- CrC6O6 (No. 62): HSEsol computed band gap 5.05 eV
- Pb4FeSb6S14 (No. 14): r2SCAN meta-GGA elastic constant C33 48.4 GPa, elastic constant C44 20.0 GPa, elastic constant C66 10.3 GPa
- Co2VGa (Fm-3m): B3LYP magnetic moment 0.50 μB/atom [experimental value: saturation moment per atom 0.5 μB (2 K, vibrating sample magnetometry)]
- Cs2CrO4 (No. 62): SCAN volume 21.0 Å³/atom [experimental value: volume 20.71 Å³/atom (diffraction)]